According to PET-MAD-S 1.6 (machine-learned potential), Hf₂Nb₂VC₅ (R3m, rhombohedral) has an average volume per atom of 11.3 A^3/atom.

According to DFT-LDA, ordered IrGe₀.₂₅Si₀.₇₅ (R3, rhombohedral) has an average volume per atom of 13.4 A^3/atom.

At the DFT (PBE) level, Li₂NbBiO₆ (R3, rhombohedral) (R3 configuration, 46% heteroatomic pairs) shows an average volume per atom of 12.4 A^3/atom.

According to DFT (PBE), Ga5AsSb4 (I-4m2) (+1% biaxial strain in the (110) plane) has an average volume per atom of 29.0 A^3/atom.

At the Tersoff (force field) level, wurtzite ZnO (P63mc) (+1% uniaxial strain along [1-100]) shows an average volume per atom of 11.8 A^3/atom. In experiments on unstrained ZnO (P63mc), the volume is 11.90 Å³/atom (293 K, diffraction).

At the PBE+D3(BJ) level, Ruddlesden–Popper Sr₃Co₂O₅Cl₂ (uniaxial [110] strain of +0.75%) shows an average volume per atom of 14.8 A^3/atom. As measured, unstrained Sr3Co2O5Cl2 (I4/mmm) has a volume of 15.06 Å³/atom (diffraction).

At the r2SCAN+D3(BJ) level, Se (Pmma) (-1.5% biaxial strain in the (001) plane) shows an average volume per atom of 23.3 A^3/atom. Experimentally, unstrained Se (P21/c) has a volume of 29.81 Å³/atom (299 K, diffraction).

At the MACE-MPA-0 (machine-learned potential) level, Ga2Al2N3P (Cm) (+1.2% uniaxial strain along [010]) shows an average volume per atom of 13.5 A^3/atom.

According to DFT (PBEsol), AgCoAl (R3m, rhombohedral) has an average volume per atom of 13.8 A^3/atom.

At the CHGNet 0.3.0 (machine-learned potential) level, SrAl₂Si₂ (P3̄m1, trigonal) (uniaxial [0001] strain of +2%) shows an average volume per atom of 23.0 A^3/atom.

According to PBE+D3(BJ), AlB₇P₈ (P6̄m2, hexagonal) has an average volume per atom of 16.1 A^3/atom.

According to non-SCC DFTB (tight binding), α-quartz silicon(IV) oxide (+2% equibiaxial strain in (0001)) has an average volume per atom of 12.8 A^3/atom. In experiments on unstrained SiO2 (P3121), the volume is 12.62 Å³/atom (diffraction).

At the SCAN level, gamma-Nb₄N₃ (+1.5% equibiaxial strain in (110)) shows an average volume per atom of 12.0 A^3/atom.

According to DFT (PBEsol), tin monocarbide (SnC) (P6₃mc, hexagonal) (+2% equibiaxial strain in (0001)) has an average volume per atom of 16.4 A^3/atom.

According to DFT (PBE), InAlO₃ (R3, rhombohedral) has an average volume per atom of 11.6 A^3/atom.

According to DFT (PBE), hexagonal BaVSe₃ (P6₃/mmc, hexagonal) has an average volume per atom of 25.5 A^3/atom. In the lab, BaVSe3 (P63/mmc) shows a volume of 24.87 Å³/atom (diffraction).

According to DFT (PBEsol), copper indium selenide (CuInSe₂) (Pmn2₁, orthorhombic) has an average volume per atom of 25.0 A^3/atom. Measurements on CuInSe2 (I-42d) find a volume of 24.29 Å³/atom (diffraction).

According to PBE+U, AuAlO₂ (R3̄m, rhombohedral) has an average volume per atom of 11.6 A^3/atom.

According to DFT (PBE), TiMo₃N₄ (P6̄m2, hexagonal) has an average volume per atom of 10.0 A^3/atom.

At the DFT (PBEsol) level, Al₂InGa₃Sb₆ (P31m, trigonal) (-2.4% equibiaxial strain in (0001)) shows an average volume per atom of 28.7 A^3/atom.

At the DFT (r2SCAN) level, K3W4O12 (Im-3m) shows an average volume per atom of 12.4 A^3/atom.

According to DFT (PBE), HfZrGe₂O₈ (I4̄, tetragonal) (-2% equibiaxial strain in (001)) has an average volume per atom of 10.4 A^3/atom.

At the DFT (PBEsol) level, ordered Si₂.₅Ge₀.₅N₄ (Pm, monoclinic) (uniaxial [100] strain of -1.5%) shows an average volume per atom of 10.8 A^3/atom.

At the DFT (PBEsol) level, antiperovskite Mn₃GaC (Pm3̄m, cubic) shows an average volume per atom of 10.7 A^3/atom. In experiments on it, the volume is 11.83 Å³/atom (diffraction).